V3GaO8 (vanadium gallium oxide) (space group #8), -2.4% uniaxial strain along [010] by HSE06 -> V/N 11 Å^3/atom
rutile RuO2, -2.25% biaxial strain in the (001) plane by HSE06 -> V/N 10 Å^3/atom [experiment: unstrained RuO2 (P42/mnm): volume = 10.46 Å³/atom (diffraction)]
intermetallic Ti2Rh (space group #139), -3% uniaxial strain along [001] by PET-MAD-S 1.6 (machine-learned potential) -> V/N 15 Å^3/atom
AlZn2NO2 (space group #36) by HSE06 -> V/N 11 Å^3/atom